First-principles data

r2SCAN+D4 gives MAX-phase V₂GeC an elastic constant C33 of 312 GPa, an elastic constant C44 of 170 GPa and an elastic constant C66 of 86.1 GPa.
B3LYP gives rocksalt CoO an energy of formation of -1.43 eV per atom. As measured, CoO (Fm-3m) has a formation enthalpy of -1.232 eV/atom (298 K, Kubaschewski thermochemical tables).
r²SCAN gives Pb3O4 (P42/mbc) a lattice constant c of 6.650 Å. When it is measured, a = 8.815, c = 6.563 Å (tetragonal).
BLYP predicts that cubic Au1 Er1 (Pm-3m, no. 221) has a lattice constant a of 3.625 Å. In experiments on it, a = 3.535 Å (diffraction).
revPBE+D3 predicts that bcc K has an isotropic shear modulus of 1.57 GPa, an isotropic Young's modulus of 4.16 GPa, an isotropic Poisson's ratio of 0.326, an elastic constant C11 of 4.7 GPa, an elastic constant C12 of 3.6 GPa and an elastic constant C13 of 3.6 GPa. Measurements on K (Im-3m) find a shear modulus of 1.3 GPa (bcc), a Young's modulus of 3.4 GPa, a Poisson's ratio of 0.35 (bcc), a C11 of 3.69 GPa (single crystal, 298 K) and a C12 of 3.1 GPa (bcc, 298 K).
HSE06+D3 gives cubic N2 O6 Sr1 (Pa-3, no. 205) a computed least direct gap of 5.98 eV.
GGA-PBEsol predicts that AlN (F-43m) has a highest phonon at Γ with LO-TO splitting of 881 cm⁻¹ and a LO phonon at Γ of 881 cm⁻¹. As measured, it has a zone-centre LO phonon of 897 cm⁻¹ (zincblende).
AM05 predicts that rocksalt CaSe has an isotropic shear modulus of 33.8 GPa, an isotropic Young's modulus of 82.8 GPa, an isotropic Poisson's ratio of 0.223, an elastic constant C11 of 112 GPa, an elastic constant C12 of 18.8 GPa and an elastic constant C13 of 18.8 GPa.
LDA gives ZnAl₂O₄ spinel (Fd-3m, no. 227) an electronic permittivity of 3.43.
LDA gives Hf2Au (I4/mmm) a lattice constant a of 3.182 Å and a lattice constant c of 11.417 Å. Experiment gives it a = 3.231, c = 11.606 Å (C11b).
GGA-PBEsol gives LuCoC2 (Amm2) a net moment of 0.00 μB per atom.
BLYP gives rhombohedral Co3 S2 Sn2 (R-3m, no. 166) a volume of 17.1 Å³ per atom. In experiments on it, the volume is 15.54 Å³/atom (diffraction).
GGA-PBE gives spinel MnFe₂O₄ a net moment of 0.71 μB per atom. Experiment gives it a saturation moment per atom of 0.714 μB (spinel).
r²SCAN predicts that dhcp La (P6₃/mmc, no. 194) has a bulk modulus of 23 GPa. As measured, it has a bulk modulus of 24.8 GPa.
PBE0 predicts that cubic Ca1 F3 Rb1 (Pm-3m, no. 221) has a volume of 17.9 Å³ per atom. In the lab, it shows a volume of 17.56 Å³/atom (diffraction).
GGA-PBE gives tetragonal Eu1 Ge1 Li2 S4 (I-42m, no. 121) (remark: in its own antiferromagnetic order) a net moment of 0.00 μB per atom.
HSE gives InTe-II (remark: the same as its TO mode, since it is a metal in this method) a LO phonon at Γ of 79.3 cm⁻¹.
BLYP gives beta-LiAl (Fd-3m, no. 227) a volume of 16.5 Å³ per atom.
r2SCAN0 predicts that monoclinic Cu2 O2 Pb1 (C2/c, no. 15) has a computed band gap of 2.69 eV. In the lab, it shows a band gap of 1.7 eV (powder, optical measurement).
OFR2 gives C40 TaSi₂ (P6₄22, no. 181) an energy of formation of -0.44 eV per atom. Experimentally, it has a formation enthalpy of -119 kJ/mol (298 K).
MS2 gives rocksalt TaC (Fm-3m, no. 225) an energy of formation of -0.57 eV per atom. When it is measured, the formation enthalpy is -34.6 kcal/mol (298 K).
BEEF-vdW predicts that MoSi2-type OsAl₂ has an energy of formation of -0.56 eV per atom.
GGA-PBE predicts that Cu₂MnAl Heusler alloy (Fm-3m, no. 225) has a lattice constant a of 5.931 Å. In experiments on it, a = 5.95 Å (L21, 298 K).
GGA-PBE gives orthorhombic Ru₂Si₃ a volume of 13.9 Å³ per atom. Experiment gives Ru2Si3 (Pbcn) a volume of 13.45 Å³/atom (diffraction).